Simulation summary

At the PBEsol level, a neutral vacancy on the Al sublattice (site 2 of 3) in Zr2CoAl8 (space group P4/mmm) (33-site supercell) shows a mean density of states in a window of roughly ±0.4 eV centred on EF of 0.366 states/eV per atom.
According to PBEsol, a W substitutional on Mo (next to 6 Mo and 2 Ta) in TaMo8 (space group I4/mmm) (substituted fraction x = 1/24) has a mean density of states in a window of roughly ±0.4 eV centred on EF of 0.582 states/eV per atom.
At the LDA level, the neutral Cu self-interstitial in HfCu2Al (space group P6_3/mmc) (32-site supercell) shows a mean density of states in a window of roughly ±0.4 eV centred on EF of 0.347 states/eV per atom.
At the rev-vdW-DF2 level, ScTiPd6 (space group P4/mmm) (remark: doubtful) shows a mean density of states in a window of roughly ±0.4 eV centred on EF of 0.589 states/eV per atom.
According to PBEsol, neutral Ba on the Ca site in ordered Ba0.5Sr0.25Ca0.25 (space group F-43m) (32-site supercell) has a mean density of states in a window of roughly ±0.4 eV centred on EF of 1.399 states/eV per atom.
According to r2SCAN+D3(BJ)+SOC, an Ag substitutional on Cd in Cd2SnSiAs4 (space group I-42m) (substituted fraction x = 1/8) has a mean density of states in a window of roughly ±0.4 eV centred on EF of 0.191 states/eV per atom.
According to rVV10, a Bi substitutional on S in 1T-TiS2 (substituted fraction x = 1/18) has a mean density of states in a window of roughly ±0.4 eV centred on EF of 0.466 states/eV per atom.
According to r2SCAN+SOC, a neutral vacancy on the Sb sublattice (site 2 of 3) in Sr2PtNi3Sb4 (space group P-4m2) (30-site supercell) has a mean density of states in a window of roughly ±0.4 eV centred on EF of 0.571 states/eV per atom.
At the PBEsol level, AlB2-type CrB2 shows a mean density of states in a window of roughly ±0.4 eV centred on EF of 0.747 states/eV per atom, a spin polarization near EF of 44.30 % and a largest local spin magnetic moment μ_spin of 0.630 Bohr magnetons. In the lab, it shows an ordered moment of 0.5 μB (hexagonal C32 (AlB2-type), single crystal, for Cr, neutron scattering).
At the HSE06 level, In substituting for Zn in YZnGe (space group P63/mmc) (6.25% In) shows a mean density of states in a window of roughly ±0.4 eV centred on EF of 0.197 states/eV per atom.
At the PBEsol level, a Mg substitutional on Al (next to 8 Al and 2 Ga) in ordered Al0.5Ga0.5 (space group Amm2) (substituted fraction x = 1/15) shows a mean density of states in a window of roughly ±0.4 eV centred on EF of 0.384 states/eV per atom.
According to HSE06, a neutral Ca-on-Ba antisite in BaCa2Au2 (space group Cmc21) (30-atom cell) has a mean density of states in a window of roughly ±0.4 eV centred on EF of 0.545 states/eV per atom.
According to rMS-RPBEl, Mg6VFeO8 (space group P4/mmm) (remark: doubtful: the cells may differ in a second way, such as a distortion that only some of them made, so their differences needn't come from the stated change) has a mean density of states in a window of roughly ±0.4 eV centred on EF of 0.240 states/eV per atom and a spin polarization near EF of -10.26 %.
According to r2SCAN, the neutral Sn self-interstitial in Sn3Ge4 (space group P-1) (28-site supercell) has a mean density of states in a window of roughly ±0.4 eV centred on EF of 0.117 states/eV per atom.
According to HSE06, Zr8N2O (space group C2/m) has a mean density of states in a window of roughly ±0.4 eV centred on EF of 0.432 states/eV per atom.
At the r2SCAN level, a neutral Sn-on-Mg antisite in Mg3RuRh2Sn3 (space group P-62m) (27-atom cell) shows a mean density of states in a window of roughly ±0.4 eV centred on EF of 0.411 states/eV per atom.
According to HSE06, a neutral H interstitial in D019 Mg3Y (24-site supercell) has a mean density of states in a window of roughly ±0.4 eV centred on EF of 0.560 states/eV per atom.
At the PBEsol level, a neutral Zr vacancy (site 1 of 4) in Zr7C3N4 (space group C2/m) (42-atom cell) shows a mean density of states in a window of roughly ±0.4 eV centred on EF of 0.240 states/eV per atom.
According to PBEsol, Rb2VF5 (space group Immm) has a mean density of states in a window of roughly ±0.4 eV centred on EF of 0.417 states/eV per atom, a spin polarization near EF of 100 % and a largest local spin magnetic moment μ_spin of 1.498 Bohr magnetons.
At the PBEsol level, a Rh substitutional on Co in Ru2Ir9Co (space group P4/mmm) (substituted fraction x = 1/4) shows a mean density of states in a window of roughly ±0.4 eV centred on EF of 0.943 states/eV per atom and a spin polarization near EF of -1.03 %.
At the AM05 level, HfCo6As4 (space group P-6m2) shows a mean density of states in a window of roughly ±0.4 eV centred on EF of 0.748 states/eV per atom.
At the HSE06 level, SrMgZnGa2 (space group I-4m2) shows a mean density of states in a window of roughly ±0.4 eV centred on EF of 0.365 states/eV per atom.
At the optPBE-vdW level, a Zn substitutional on Cu in TiPt2Cu (space group P4/mmm) (substituted fraction x = 1/8) shows a mean density of states in a window of roughly ±0.4 eV centred on EF of 0.510 states/eV per atom.
According to HSE06+D3(BJ), AsS (space group C2/m) has a mean density of states in a window of roughly ±0.4 eV centred on EF of 0.017 states/eV per atom.
According to mBEEF, Ag3TeS3 (space group P21/m) has a mean density of states in a window of roughly ±0.4 eV centred on EF of 0.210 states/eV per atom.
At the r2SCAN level, a neutral Zr vacancy (12-fold site) in Zr4PdAg (space group P4/mmm) (24-atom cell) shows a mean density of states in a window of roughly ±0.4 eV centred on EF of 0.796 states/eV per atom.
At the r2SCAN-L level, Hf3Zr6N (space group Cmc2_1) shows a mean density of states in a window of roughly ±0.4 eV centred on EF of 0.806 states/eV per atom.
At the LDA level, MAX-phase Mo2GaC shows a mean density of states in a window of roughly ±0.4 eV centred on EF of 0.581 states/eV per atom.
At the SG4 level, V6AlFeN2 (space group Amm2) shows a mean density of states in a window of roughly ±0.4 eV centred on EF of 0.890 states/eV per atom.
According to r2SCAN, Sn3Si4 (space group C2/m) has a mean density of states in a window of roughly ±0.4 eV centred on EF of 0.038 states/eV per atom.
According to PBEsol, a Ge substitutional on In in Pt3In (space group C2/m) (substituted fraction x = 1/8) has a mean density of states in a window of roughly ±0.4 eV centred on EF of 0.638 states/eV per atom.
According to r2SCAN+D3(BJ)-ATM, a neutral Ag vacancy (6-fold site) in Sr3Ag8In3 (space group C2/m) (28-atom cell) has a mean density of states in a window of roughly ±0.4 eV centred on EF of 0.438 states/eV per atom.